{"formula": "GeSi2", "sg": "P-3m1", "case": "+2% biaxial strain in the (0001) plane", "xc": "GW (G0W0@PBEsol)", "calculated minimum direct energy gap [eV]": 1.208}
{"formula": "magnesium zinc selenide MgZn2Se3", "sg": "#44", "case": "+3% strain applied along the [001] axis", "xc": "WC", "calculated minimum direct energy gap [eV]": 1.606}
{"formula": "tantalum niobium oxide TaNbO5", "sg": "#26", "xc": "HSE06@PBE", "calculated minimum direct energy gap [eV]": 4.591}
{"formula": "Rb2O6IBr", "sg": "R3m", "xc": "HSE06@PBE", "calculated minimum direct energy gap [eV]": 4.632}
{"formula": "rutile MgF2", "sg": "#136", "case": "relaxed from the rutile structure", "xc": "HSE06@PBE", "calculated minimum direct energy gap [eV]": 9.683, "measured": "band gap = 12.4 eV (reflectance)"}
{"formula": "TiS2", "sg": "P63mc", "case": "on the lattice of SnS2", "xc": "PBE+D3(BJ)", "calculated minimum direct energy gap [eV]": 0.273}
{"formula": "HfZrGe2O8", "sg": "P-4m2", "xc": "HSEsol", "calculated minimum direct energy gap [eV]": 4.906}
{"formula": "palladium platinum bromide PdPtBr4", "sg": "#7", "xc": "GLLB-SC", "calculated minimum direct energy gap [eV]": 1.942}
{"formula": "rocksalt SrO", "sg": "#225", "xc": "GGA-PBEsol", "calculated minimum direct energy gap [eV]": 3.236, "measured": "smallest direct gap = 5.79 eV (at X, at an unstated temperature, by optical measurements, on a single crystal)"}
{"formula": "hafnium zirconium titanium selenide HfZrTiSe6", "case": "isolated sheet", "xc": "HSE06 hybrid DFT", "calculated minimum direct energy gap [eV]": 1.395}
{"formula": "Ge9Si", "sg": "#119", "case": "under +1.2% shear between [001] and [100]", "xc": "GGA-PBEsol", "remark": "doubtful: the gap is so narrow that the bands may be crossed or inverted", "calculated minimum direct energy gap [eV]": 0.191}
{"formula": "Sc2GeSiO7", "sg": "Cm", "case": "+3% biaxial strain in the (001) plane", "xc": "GGA-PBE", "calculated minimum direct energy gap [eV]": 4.453}
{"formula": "MgTiO3", "sg": "R3m", "xc": "GW (G0W0@PBE)", "calculated minimum direct energy gap [eV]": 4.346, "measured": "MgTiO3 (R-3): band gap = 3.7 eV (298 K)"}
{"formula": "Sr2CaF6", "sg": "Immm", "xc": "r2SCAN0", "calculated minimum direct energy gap [eV]": 10.36}
{"formula": "cuprite Cu2O", "xc": "GGA-PBE", "calculated minimum direct energy gap [eV]": 0.602, "measured": "band gap = 2.2 eV (0 K)"}
{"formula": "hafnium nitride Hf3N4", "sg": "#227", "xc": "r2SCAN+D3(BJ)", "calculated minimum direct energy gap [eV]": 1.429, "measured": "Hf3N4 (cubic Th3P4 type, I-43d): band gap = 1.8 eV (nearly direct; spectroscopy combined with theory, soft X-ray spectroscopy)"}
{"formula": "MnSe", "sg": "P63/mmc", "xc": "HSEsol", "calculated minimum direct energy gap [eV]": 2.319, "maximum local spin moment [Bohr magnetons]": 4.325, "measured": "MnSe (F-43m): band gap = 3.4 eV (film)"}
{"formula": "SnGeSi2O8", "sg": "#5", "xc": "GW (G0W0@PBE)", "calculated minimum direct energy gap [eV]": 6.275}
{"formula": "magnesium zinc oxide MgZn4O5", "sg": "#119", "case": "5 GPa", "xc": "r2SCAN meta-GGA", "calculated minimum direct energy gap [eV]": 1.606, "measured": "Zn0.8Mg0.2O (alloy, Fm-3m): smallest direct gap = 4.73 eV (film, abstract says band gap)"}
{"formula": "Mg8S7Se", "sg": "#156", "case": "+1% [1-100] uniaxial strain, lateral dimensions fixed", "xc": "HSE06@PBE", "calculated minimum direct energy gap [eV]": 3.471}
{"formula": "rocksalt PbSe", "sg": "#225", "xc": "LDA (VWN)", "calculated minimum direct energy gap [eV]": 0.272, "measured": "smallest direct gap = 0.29 eV (rocksalt, 300 K, direct)"}
{"formula": "scandium cadmium indium oxide ScCdInO4", "sg": "#160", "case": "2.5 GPa", "xc": "HSE06 hybrid DFT", "calculated minimum direct energy gap [eV]": 2.772}
{"formula": "MgZn3O4", "sg": "Pmm2", "case": "at 10 GPa", "xc": "GGA-PBE", "calculated minimum direct energy gap [eV]": 1.367, "measured": "Mg0.25Zn0.75O (alloy, wurtzite, P63mc): band gap = 3.8 eV (film, 300 K, optical absorption)"}
{"formula": "tin magnesium oxide SnMgO2", "sg": "#99", "case": "8 GPa", "xc": "RPBE+D3", "calculated minimum direct energy gap [eV]": 1.463}
{"formula": "potassium lanthanum zirconium oxide KLaZr2O6", "sg": "#25", "xc": "GGA-PBEsol", "calculated minimum direct energy gap [eV]": 3.497}
{"formula": "CuPt-ordered GaAlAs2", "xc": "GGA-PBE", "calculated minimum direct energy gap [eV]": 0.672}
{"formula": "cubic CdF2", "xc": "GGA-PBEsol", "calculated minimum direct energy gap [eV]": 3.365, "measured": "smallest direct gap = 8.7 eV"}
{"formula": "In6P3As2Sb", "sg": "#115", "case": "under +4.5% shear between [100] and [001]", "xc": "GGA-PBEsol", "remark": "doubtful: the gap is so narrow that the bands may be crossed or inverted", "calculated minimum direct energy gap [eV]": 0.060}
{"formula": "CuAu-type InGaP2", "xc": "HSE06@PBE", "calculated minimum direct energy gap [eV]": 1.752, "measured": "Ga0.5In0.5P (alloy, F-43m): band gap = 1.85 eV (direct)"}
{"formula": "zinc lead oxide ZnPbO2", "sg": "#99", "xc": "PBE0@PBE", "calculated minimum direct energy gap [eV]": 3.736}
{"formula": "cesium zinc bromide Cs3ZnBr5", "sg": "#140", "xc": "HSE06@PBE", "calculated minimum direct energy gap [eV]": 4.937}
{"formula": "GeSb2Te4", "case": "isolated sheet", "xc": "r2SCAN meta-GGA", "calculated minimum direct energy gap [eV]": 0.919}